crystal, symmetry, theory, remark, result, experiment
Mn16O31Se, Fmm2, r²SCAN+U, the magnetic order is undecided, maximum local moment m_max 2.77 Bohr magnetons; μ0M 0.91 T; absolute DOS spin polarization at EF 100 %; energy change from FM to the most stable non-FM ordering -7 meV per magnetic atom, -
Sc5Te2, Cmcm, DFT (r2SCAN), the magnetic order is undecided, maximum local moment m_max 0.47 Bohr magnetons; μ0M 0.08 T; absolute DOS spin polarization at EF 5 %; energy change from FM to the most stable non-FM ordering 0.0 meV per magnetic atom, -
TaMoO5, C2/c, r²SCAN+U, the magnetic order is undecided, maximum local moment m_max 0.54 Bohr magnetons; μ0M 0.14 T; energy change from FM to the most stable non-FM ordering 0.0 meV per magnetic atom, -
Li17RhTa18O36, P-3m1, DFT (r2SCAN), the magnetic order is undecided, maximum local moment m_max 1.48 Bohr magnetons; μ0M 0.03 T; energy change from FM to the most stable non-FM ordering -1 meV per magnetic atom, -
Hf3Co8In, P3m1, DFT (r2SCAN), -, maximum local moment m_max 1.72 Bohr magnetons; μ0M 0.75 T; absolute DOS spin polarization at EF 59 %; energy change from FM to the most stable non-FM ordering 7 meV per magnetic atom, -
Rb2Mn3S4, Ibam, r²SCAN+rVV10, -, maximum local moment m_max 4.07 Bohr magnetons; μ0M 0.00 T; energy change from FM to the most stable non-FM ordering -319 meV per magnetic atom, -
Cs2CrH5, P4/mmm, r²SCAN+rVV10, -, maximum local moment m_max 2.22 Bohr magnetons; μ0M 0.00 T; energy change from FM to the most stable non-FM ordering -46 meV per magnetic atom, -
Ni4Ir3, I4/mmm, DFT (r2SCAN), the magnetic order is undecided, maximum local moment m_max 0.87 Bohr magnetons; μ0M 0.00 T; absolute DOS spin polarization at EF 0.00 %; energy change from FM to the most stable non-FM ordering -4 meV per magnetic atom, -
Fe31Pd32Sb, I4/mmm, DFT (r2SCAN), -, maximum local moment m_max 3.28 Bohr magnetons; μ0M 1.43 T; absolute DOS spin polarization at EF 57 %; energy change from FM to the most stable non-FM ordering 22 meV per magnetic atom, -
CoIrBe2, Fm-3m, DFT (r2SCAN), -, maximum local moment m_max 1.37 Bohr magnetons; μ0M 0.00 T; absolute DOS spin polarization at EF 0.00 %; energy change from FM to the most stable non-FM ordering -39 meV per magnetic atom, -
Ba3NiTa2O9 (barium nickel tantalate), P-3m1, DFT (r2SCAN), -, maximum local moment m_max 1.69 Bohr magnetons; μ0M 0.00 T; energy change from FM to the most stable non-FM ordering -1 meV per magnetic atom, -
Ag8MgAl7O16, P-3m1, r²SCANh, -, maximum local moment m_max 0.07 Bohr magnetons; μ0M 0.03 T, -
Ni7Cu2, P-31m, DFT (r2SCAN), -, maximum local moment m_max 0.74 Bohr magnetons; μ0M 0.55 T; absolute DOS spin polarization at EF 72 %; energy change from FM to the most stable non-FM ordering 15 meV per magnetic atom, -
Mn2VGe, F-43m, DFT (r2SCAN), -, maximum local moment m_max 3.79 Bohr magnetons; μ0M 1.02 T; absolute DOS spin polarization at EF 100 %, -
1T-manganese diselenide, -, DFT (r2SCAN), the magnetic order is undecided, maximum local moment m_max 3.31 Bohr magnetons; μ0M 0.53 T; absolute DOS spin polarization at EF 98 %; energy change from FM to the most stable non-FM ordering 4 meV per magnetic atom, "MnSe2 (P-3m1): saturation moment per atom 1.3 μB (monolayer, film, approximate, MBE-grown on GaSe-seeded GaAs); MnSe2 (cubic, Pa-3): ordered moment 5 μB (for Mn, 4.2 K)"
SnMoO2, C2/m, HSE06+D3, -, maximum local moment m_max 1.58 Bohr magnetons; μ0M 0.00 T; energy change from FM to the most stable non-FM ordering -187 meV per magnetic atom, -
CoSO4, Cmcm, DFT (r2SCAN), -, maximum local moment m_max 2.56 Bohr magnetons; μ0M 0.00 T; energy change from FM to the most stable non-FM ordering -12.3 meV per magnetic atom, "ordered moment 3.3 μB (α, for Co, 4.2 K)"
TiMoN2, P6_3/mmc, hybrid DFT (HSE06), -, maximum local moment m_max 0.21 Bohr magnetons; μ0M 0.15 T, -
Dy3Co6Sn5, Immm, r²SCAN+rVV10, 4f moments left out, maximum local moment m_max 1.88 Bohr magnetons; μ0M 0.00 T; absolute DOS spin polarization at EF 0.00 %; energy change from FM to the most stable non-FM ordering -44 meV per magnetic atom, -
Fe2Sn13, P-1, DFT (r2SCAN), -, maximum local moment m_max 1.86 Bohr magnetons; μ0M 0.00 T; absolute DOS spin polarization at EF 0.00 %; energy change from FM to the most stable non-FM ordering -5 meV per magnetic atom, -
La8Zn7GeC8, Cm, DFT (r2SCAN), the magnetic order is undecided, maximum local moment m_max 0.03 Bohr magnetons; μ0M 0.02 T; absolute DOS spin polarization at EF 12 %, -
CuNi3O6, Cmmm, DFT (r2SCAN), -, maximum local moment m_max 0.67 Bohr magnetons; μ0M 0.12 T; absolute DOS spin polarization at EF 67 %, -
Heusler CeCu2In, -, DFT (r2SCAN), the magnetic order is undecided, maximum local moment m_max 0.79 Bohr magnetons; μ0M 0.13 T; absolute DOS spin polarization at EF 63 %; energy change from FM to the most stable non-FM ordering 0.0 meV per magnetic atom, "ordered moment 0.4 μB (single crystal, for Ce, neutron scattering)"
ZrNiGe2, P4/nmm, DFT (r2SCAN), the magnetic order is undecided, maximum local moment m_max 0.50 Bohr magnetons; μ0M 0.11 T; absolute DOS spin polarization at EF 13 %; energy change from FM to the most stable non-FM ordering 0.6 meV per magnetic atom, -
Bi7Cu16TaO32, C2, HSEsol, the magnetic order is undecided, maximum local moment m_max 0.70 Bohr magnetons; μ0M 0.00 T, -
Ni5Ir4, I4/mmm, DFT (r2SCAN), -, maximum local moment m_max 0.69 Bohr magnetons; μ0M 0.43 T; absolute DOS spin polarization at EF 10 %; energy change from FM to the most stable non-FM ordering 37 meV per magnetic atom, -
Ag8Bi7TiF32, I4/mmm, r²SCAN0, the magnetic order is undecided, maximum local moment m_max 0.79 Bohr magnetons; μ0M 0.02 T, -
ThUC2, R-3m, DFT (r2SCAN), the magnetic order is undecided, maximum local moment m_max 0.33 Bohr magnetons; μ0M 0.00 T; absolute DOS spin polarization at EF 0.00 %; energy change from FM to the most stable non-FM ordering -3 meV per magnetic atom, -
Fe3Ni13, P4/mmm, DFT (r2SCAN), -, maximum local moment m_max 3.18 Bohr magnetons; μ0M 1.25 T; absolute DOS spin polarization at EF 63 %; energy change from FM to the most stable non-FM ordering 17 meV per magnetic atom, -
MnFe3Al4, P4/mmm, DFT (r2SCAN), -, maximum local moment m_max 3.08 Bohr magnetons; μ0M 0.00 T; absolute DOS spin polarization at EF 0.00 %; energy change from FM to the most stable non-FM ordering -94 meV per magnetic atom, -
Mn3Fe, Immm, DFT (r2SCAN), the magnetic order is undecided, maximum local moment m_max 3.30 Bohr magnetons; μ0M 0.00 T; absolute DOS spin polarization at EF 0.00 %, -
ZnCo3Fe8O16, P1, DFT (r2SCAN), -, maximum local moment m_max 3.83 Bohr magnetons; μ0M 0.76 T; energy change from FM to the most stable non-FM ordering -244 meV per magnetic atom, -